Computed values

| formula | space group | functional | result | lab value |
|---|---|---|---|---|
| cubic CoO | Fm-3m, cubic | r²SCAN0 | TO phonon frequency at Γ 368 cm⁻¹ | zone-centre TO phonon = 347 cm⁻¹ (rock-salt, neutron scattering) |
| C14 Laves phase HfMn$_2$ | - | r²SCAN0 | ΔH$_f$ 0.0 eV/atom | formation enthalpy = -61 kJ/mol (give or take 0.021, by direct synthesis calorimetry) |
| Eu$_2$W$_3$O$_{12}$ (europium tungsten oxide) | C2/c, monoclinic | PBEsol | ΔH$_f$ -2.5 eV/atom | - |
| δ-TaN | Fm-3m | PBE+D3 | ΔH$_f$ -1.0 eV/atom | TaN (phase not stated): formation enthalpy = -252.3 kJ/mol (298 K) |